First-principles data

At the HSE06@PBE level, ordered KCl0.5Br0.5 (space group R-3m) (+3% [11-20] uniaxial strain, lateral dimensions fixed) shows a calculated bandgap of 5.53 eV.

At the vdW-DF-cx level, LiCdH2 (space group P4/mmm) (at p = 5 GPa) shows a calculated bandgap of 0.00 eV.

According to HSE06@PBE, InAlP2 (space group P3m1) (+3% uniaxial strain along [1-100]) has a calculated bandgap of 1.61 eV. Experimentally, In0.5Al0.5P (zincblende random alloy, F-43m) has a smallest direct gap of 2.6 eV (film, low-temperature optical absorption).

At the HSE06@PBE level, MoSSe (space group P-6m2) shows a calculated bandgap of 1.24 eV. Experiment gives MoSSe (P3m1) an optical gap of 1.78 eV (film, 1 layer, 0 K, photoluminescence of the neutral exciton).

At the DFT-PBEsol level, lonsdaleite (C) (space group P63/mmc) shows a calculated bandgap of 3.03 eV. Experimentally, C (phase not stated) has a band gap of 5.5 eV (293 K, insulating carbon).

According to PBE+SOC, WC-type TaAs has a calculated bandgap of 0.00 eV.

At the DFT-r2SCAN level, SnPtS2Se2 (space group P3m1) shows a calculated bandgap of 0.40 eV.

According to DFT-PBEsol, InAl3N4 (space group Cm) has a calculated bandgap of 2.21 eV.

According to DFT-PBE, Ru2SnSeS2 (space group Pc) ((010) in-plane biaxial strain of +1%) has a calculated bandgap of 0.00 eV.

According to HSE06@PBE, CdSeO4 (space group Cmcm) has a calculated bandgap of 3.46 eV.

At the DFT-PBE level, SrTiO3 (space group R3m) shows a calculated bandgap of 2.13 eV. Measurements on SrTiO3 (cubic perovskite, Pm-3m) find a band gap of 3.25 eV.

At the rev-vdW-DF2 level, ordered PbS0.25Se0.75 (space group Pmm2) shows a calculated bandgap of 0.34 eV.

At the PBEsol0 level, Mg3Sb2 (space group P-3m1) (+0.8% axial strain in the [0001] direction) (remark: doubtful: the k-points may have missed a band edge, or a crossing of bands) shows a calculated bandgap of 1.29 eV. In experiments on unstrained Mg3Sb2 (hexagonal, P-3m1), the band gap is 0.82 eV.

According to rev-vdW-DF2, NaCl-type HgS (initial structure: rock salt) has a calculated bandgap of 0.00 eV. Experiment gives HgS (red HgS, P3121) a band gap of 2.1 eV.

At the DFT-PBEsol level, 39R-SiC (space group R3m) shows a calculated bandgap of 1.73 eV. In the lab, SiC (3C) shows a band gap of 2.3 eV (indirect; same value listed for 0 K and room temperature).

At the optB86b-vdW level, Cd3S2Te (space group P3m1) shows a calculated bandgap of 0.00 eV.